Calculated properties

1. Pb₅Sb₈S₁₇ [C2/c, no. 15]: DFT-HSE06 calculated E_g (direct) 2.04 eV, bandgap calculated with spin–orbit coupling (SOC) 1.86 eV; vs lab value: band gap = 1.53 eV (powder, diffuse reflectance absorption edge), band gap = 1.5 eV (plagionite)
2. K₂Hg₃F₈ [C2/m, no. 12]: DFT-r2SCAN crystal density 5.51 g/cm³, energy relative to the most stable decomposition products 33 meV per atom, atomisation energy per atom 2.79 eV/atom
3. Sc₂MoO₆ [P4₂/mnm, no. 136]: DFT-r2SCAN electronic part of the relative permittivity at the r²SCAN level 5.66
4. GaAlO₃ [Pna2₁, no. 33]: r2SCAN+rVV10 crystal density 5.03 g/cm³, energy relative to the most stable decomposition products 28 meV per atom, atomisation energy per atom 5.80 eV/atom
5. CdZn2Te3 [Cc]: AMSET without the carriers' screening of phonons (r2SCAN's bands fitted to HSE06's, with spin-orbit coupling) S (AMSET, n_e = 10¹⁹ cm⁻³, T = 900 K) -180 uV/K, electron POP scattering rate at 900 K (undoped crystal) 71.8 per ps, Fröhlich scattering fraction for electrons in the impurity-free crystal at 900 K 92 %, σ (AMSET, n_e = 10¹⁹ cm⁻³, T = 900 K) 191 S/cm
6. GeSiTe3 [P-1]: r2SCAN+rVV10 magnetization M 0.0 μB/atom
7. Nb₂Ru₃Cd [P-3m1, no. 164]: DFT-r2SCAN bulk modulus K 226 GPa
8. NbGeSb [P4/nmm, no. 129]: DFT-r2SCAN r2SCAN square-wire resistivity ρ (w = 8 nm, T = 300 K) 86.5 μΩ·cm
9. LiSc3O4 [I4/mmm], (105) surface: DFT-r2SCAN surface energy γ 1.5 J/m²
10. Bi₃InTe₄ [Pm, no. 6]: r2SCAN+rVV10, from the Fermi surface ⟨ω_p⟩ 0.98 eV
11. Y3Ni3Sb4 [I-43d]: DFT-PBEsol shear modulus μ 39 GPa, Young's modulus E 103 GPa
12. RaZrO3 [Pm-3m]: DFT-r2SCAN bulk modulus K 160 GPa